First-principles data

We ran r2SCAN+rVV10 on HgSnS (space group #67) and found that its formation energy from the elements is -0.29 eV per atom.
When Mg7Pt2Au2 (space group Imm2) is calculated with r²SCAN, the bulk modulus B$_0$ is 77 GPa.
When UMoC2 (space group Pnma) is calculated with PBEsol, the full-QHA α$_V$/3 at 300 K (PBEsol) is 4.9 ×10⁻⁶ K⁻¹ and the fraction of the positive contribution to thermal expansion canceled by modes with negative Grüneisen parameters at 300 K (PBEsol) is 0.00 %. In the lab, it shows a linear thermal expansion coefficient of 8.6 10⁻⁶/K (neutron diffraction).
When the (013) surface of MgPd2 (space group Pnma) is calculated with r²SCAN, the surface formation energy is 1.37 J/m².
We ran r²SCAN on the MgAl$_2$GeN$_4$(110) surface (space group #121) and found that its surface formation energy is 2.22 J/m².
When Cu$_2$ZrSe$_3$ (space group #12) is calculated with r2SCAN+rVV10, the bulk modulus B$_0$ is 57 GPa.
When Yb$_2$Cr$_2$C$_3$ (space group #12) is calculated with r²SCAN, the volume per atom is 13.3 A^3/atom.
When L21 Ni$_2$MnIn is calculated with r²SCAN, the formation energy from the elements is -0.21 eV per atom. In experiments on Ni2MnIn (Fm-3m), the formation enthalpy is -98 kJ/mol (give or take 0.021, by direct reaction calorimetry).
When chalcopyrite magnesium silicon arsenide (space group #122) is calculated with Boltzmann equation in r2SCAN, the fraction of the phonon thermal conductivity carried by interband tunneling at 300 K (r2SCAN BTE) is 0.61 %, the r2SCAN Boltzmann-transport lattice thermal conductivity anisotropy (highest/lowest direction) at 300 K is 1.02, the minimum over directions of the lattice thermal conductivity κ$_l$ at 300 K from r2SCAN Boltzmann transport is 20.99 W/(m K), the mean fractional phonon linewidth at T = 300 K from r²SCAN Boltzmann transport calculations is 0.53 %, the isotropic average of the lattice thermal conductivity tensor at 300 K (Boltzmann transport, r2SCAN meta-GGA) is 21.14 W/(m K) and the r2SCAN orientationally averaged lattice thermal conductivity κ$_{lat}$ for 50 nm grains at 300 K is 6.2 W/(m K).
When Sb$_4$Se$_3$ (space group #62) is calculated with HSE06, the calculated smallest direct band-gap energy E$_g$,dir is 1.86 eV.
When Zr3Ni4Si4 (space group Immm) is calculated with r²SCAN, the net spin moment is 0.00 μ_B/atom.
We ran linear response in r2SCAN on ZrRu$_3$B (space group #221) and found that its λ$_{ep}$ is 0.23.
When Ba$_2$Bi$_3$ (space group #71) is calculated with r²SCAN, the shear modulus G is 17 GPa and the Young's modulus (Y) is 44 GPa.
When HgGa$_4$As$_4$S (space group #82) (temperature: 300, grain: 20) is calculated with r2SCAN+rVV10, the LTC in the direction of easiest heat flow at 300 K from the phonon Boltzmann equation at the r2SCAN level is 4.28 W/(m K), the lattice contribution to the thermal conductivity at 300 K (directional average, single isotope per element, r2SCAN + BTE) is 4.06 W/(m K), the proportion of heat-carrying phonon scattering due to four-phonon interactions in an r2SCAN BTE calculation at 300 K is 14.5 %, the phonon mean free path at which the normalized cumulative κ$_L$ reaches 0.5 (BTE with r2SCAN, T = 300 K) is 127.8 nm, the aa component of the lattice thermal conductivity tensor at 300 K (BTE with r2SCAN force constants) is 3.91 W/(m K) and the lattice thermal conductivity along the b axis at 300 K (BTE, r2SCAN) is 3.91 W/(m K).
When NaCd (space group #227) is calculated with Meep, on r2SCAN, the image contrast of the mask's dense lines is 98.4 % and the best focus (BF) difference between two pitches on the photomask is 24.4 nm.
We ran r2SCAN+U on alpha-ferrous sulfate and found that its volumetric mass density is 3.61 g/cm^3 and its decomposition energy (negative if stable) is -64 meV per atom. In the lab, it shows a density of 3.65 g/cm³ (α, CrVO4 type, powder, X-ray density).